cesium tungsten sulfide CsWS3 in C2/m, monoclinic; r2SCAN+rVV10; total magnetic moment per atom 0.00 μB/atom
strontium magnesium ruthenium silicide SrMgRuSi2 in P4/nmm, tetragonal; PBEsol; ΔE_f -0.52 eV per atom
intermetallic Ag2TiAl in P2/m, monoclinic; r2SCAN; total magnetic moment per atom 0.00 μB/atom
zinc uranium oxide ZnUO4 in Cmmm, orthorhombic; r2SCAN; ΔE_f -2.71 eV per atom
GeO3Zn in P3_112, trigonal; HSE06; N_v*K* (electrons, HSE06) 1; effective mass m* of electrons along the axis of smallest mass from the HSE06 hybrid functional 0.28 m0; HSE06 conduction-band effective mass in the heavy-mass direction 0.29 m0; minimum vertical separation between the two lowest conduction bands near the CBM (HSE06) 1.12 eV; assured Fermi surface complexity factor for electrons from HSE06 1; assured conduction-band density of states effective mass at the HSE06 level 0.28 m0
SmTe2I in Cmcm; r2SCAN+rVV10; density 6.08 g/cm³; signed distance to the hull of all other phases (positive above) 190 meV/atom
B2SSe in R3m, rhombohedral; HSE06+D3; total magnetic moment per atom 0.00 μB/atom
AsHf7Sc6Te31Ti3 in P3m1, trigonal; r2SCAN; volume 30.9 A^3/atom
vanadium nitride V16N17 in P1, triclinic; r2SCAN; volume 8.7 A^3/atom
F35Li6Nb5OW in P1, triclinic; G₀W₀@r2SCAN; calculated E_g^G₀W₀ 8.17 eV
rubidium niobium telluride RbNbTe2 in P6_3/mmc, hexagonal, (10-12) surface plane; r2SCAN; surface energy σ 0.29 J m-2
Ga5Al6SbAs10 in Imm2; HSE06; ΔE_f -0.51 eV per atom
silver sulfide Ag2S in P2_12_12_1, orthorhombic; r2SCAN; density 7.50 g/cm³; signed distance to the hull of all other phases (positive above) 21 meV/atom; atomization energy per atom 3.00 eV per atom; N(E_F) 0.02 per eV per atom; vs expt.: Ag2S (P21/c): cohesive energy = 3.03 eV per atom (heats of formation); Ag2S (acanthite, III, monoclinic, P21/c): density = 7.248 g/cm³ (298 K, X-ray density)
intermetallic Sc3Rh4Al(01-15) slab in R-3m, rhombohedral; r2SCAN; surface energy σ 2.02 J m-2
zinc tin oxide Zn3Sn2O7 in Cmc2_1, orthorhombic; derived from HSE06, and from the study of doping limits (r2SCAN, against HSE06's band edges); doping-limit window width 1.90 eV
strontium gallium niobium oxide Sr2GaNbO6 in I4/m, tetragonal, start: r²SCAN; GW (G₀W₀@r2SCAN); calculated VBM–CBM gap 5.46 eV; vs expt.: band gap = 3.8 eV (powder, diffuse reflectance)
GeHf2Rh7Sb5Ta4Te in P1, triclinic; r2SCAN; total magnetic moment per atom 0.00 μB/atom
Mg2HfNi in Cmcm; r2SCAN; ΔE_f -0.22 eV per atom
cesium cadmium aluminum arsenide CsCdAl2As3 in Ama2, orthorhombic; r2SCAN; bulk modulus B 52 GPa
Sc3Zr3In2 in R-3m; r2SCAN; volume 22.6 A^3/atom
barium hafnium nitride BaHf6N8 in Pmm2, orthorhombic; r2SCAN+rVV10; ΔE_f -1.86 eV per atom
CsSc2S3 in P-3m1, (0001) surface; PBEsol; work function Φ 1.76 eV
intermetallic Ti2Re3Al(10-12) slab in P6_3/mmc, hexagonal; r2SCAN; work function Φ 4.26 eV
lanthanum tantalum oxide LaTaO4 in C2/c, monoclinic; a fit to the RPA's screening (on r2SCAN's bands); screening parameter μ 1.41 Å⁻¹